| Crystal | Symmetry | Method | Result | experiment |
|---|---|---|---|---|
| Cs2Au2Se3 | C2/c | r²SCAN+rVV10 | average volume per atom 33 Å^3/atom | volume = 33.66 Å³/atom (diffraction) |
| C20H8S2 | No. 14 | r²SCAN+rVV10 | conduction-band effective mass 12.00 m_e | - |
| HfNiRhPd intermetallic | No. 47 | r²SCAN | abs. cross section per particle volume (small sphere in water, 400–700 nm) 6.8 μm²/μm³; abs. cross section per particle volume (small sphere in water, 700–1350 nm) 4.0 μm²/μm³ | - |
| rubidium barium iridium oxide (Rb2Ba2IrO6) | No. 12 | r²SCAN shifted to the HSE06 gap | refractive index along c* at a wavelength of 589 nm 2.13; n (λ = 589 nm, E at 22° to b) 2.31; refractive index for 589 nm light polarised at an angle of 22° to the a-axis 2.39 | - |
| Ti3TaMo8 intermetallic | No. 71 | r²SCAN | titanium 3d density of states at the Fermi energy per eV per titanium atom 0.74; tantalum 5d density of states at the Fermi energy per eV per tantalum atom 0.50; molybdenum 4d density of states at the Fermi energy per eV per molybdenum atom 0.43 | - |
| Ca2Cu3AgSb4 | P-4m2 | r²SCAN | E_f -0.4 eV per atom | - |
| La2RhPt3Al4 intermetallic | No. 115 | r²SCAN | abs. cross section per particle volume (small sphere in water, 400–700 nm) 22 μm²/μm³; abs. cross section per particle volume (small sphere in water, 700–1350 nm) 5.7 μm²/μm³ | - |
| beta-VSr2O4 | - | r²SCAN+U | per-atom electron population of the occupied V(3d) states 3.1; normalized first moment of the occupied V 3d projected density of states about the VBM -4.22 eV; per-atom electron population of the occupied O(2p) states 5.1; normalized first moment of the occupied O 2p projected density of states about the VBM -4.19 eV | - |